First-principles data

PBE+D3(BJ) run on NbWSSe3 (space group P3m1, #156), Bi incorporated on the Se sublattice (Bi_Se) (site 1 of 3), 1 in 12 finished: cell length a = 3.283 Å, c = 12.94 Å, mean distance between the dopant and its 3 nearest neighbours = 3.037 Å, relative change in mean atomic volume = 1.458 %
DFT-PBE run on M'-YTaO4 (space group P2/c), (010) surface, 16.6 Å film finished: electron affinity = 3.4 eV
r²SCAN+D3(BJ) run on ordered In0.25Ga0.75Se (space group P2_1/m, #11), ultrathin sheet, 2 layers finished: ionization potential (IP) = 5.8 eV
DFT-r2SCAN run on In6Sn (space group C2/m, #12), (1 1 0) surface, 9.7 Å film finished: work function Φ = 4.0 eV
DFT-PBE run on B3N2P (space group P3m1, #156), (11-20) surface, 6.9 Å film finished: ionization potential (IP) = 4.7 eV
DFT-PBEsol run on ordered W0.6Mo0.4 (space group C2/m, #12), (0 0 1) surface, 14.9 Å film finished: E_surf = 3.7 J m⁻²
DFT-PBEsol run on AlSb (space group F-43m) finished: mean atomic volume = 29 Å³ per atom; vs expt.: volume = 28.86 Å³/atom (diffraction)
PBE0+D4 run on boron nitride, S incorporated on the N sublattice (S_N) in a sheet, 1 in 16 (remark: doubtful) finished: ionization potential (IP) = 3.5 eV
DFT-PBEsol run on Li2MnO2 (space group P-3m1), N substituting for O, 16.7% N (remark: doubtful: differences from other cells or methods may come from unequal k-meshes, smearings or other settings) finished: maximum site-projected spin moment = 3.753 μ_B
DFT-PBEsol run on CoNiGeSi (space group Pmc21), (010) surface, 17.5 Å film finished: E_surf = 2.3 J m⁻²
DFT-PBEsol run on Ge2Sn3SiN8 (space group C2) finished: average distance d_avg from Si to the 4 nearest atoms = 1.785 Å, average distance d_avg from Sn to the 4 nearest atoms = 2.034 Å
DFT-PBEsol run on galena (PbS) (space group Fm-3m), neutral Pb vacancy, 32-atom cell, S-rich finished: formation enthalpy = 1.2 eV
HSEsol run on SnSi3C4 (space group R3m), (11-20) surface, 6.4 Å film finished: electron affinity = 4.5 eV
PET-MAD-S 1.6+D3(BJ) (machine-learned potential) run on monoclinic GaTe (space group C2/m) finished: mean atomic volume = 30 Å³ per atom; vs expt.: volume = 29.94 Å³/atom (diffraction)
MACE-MPA-0 (machine-learned potential) run on MoW3Se6Te2, ultrathin sheet finished: E_mix (reference: W2Se3Te and Mo2Se3Te sheets of the same type) = -2.594 meV atom⁻¹
LDA (VWN) run on Ti2Ag (space group I4/mmm, #139), (0 0 1) surface, 11.8 Å film (remark: doubtful: it includes the strain energy of another functional's geometry) finished: E_surf = 3.1 J m⁻²